We ran GGA-PBE on hexagonal MgIn in P-6m2, no. 187 and found that its cell volume per atom is 24.4 Å3/atom. In experiments on MgIn (P4/mmm), the volume is 23.03 Å³/atom (diffraction).

When Li2CuBi in Fm-3m (at 8 GPa) is calculated with GGA-PBEsol, the lowest q = 0 optical phonon frequency ν_opt (minus sign if imaginary) is 83.86 cm⁻¹.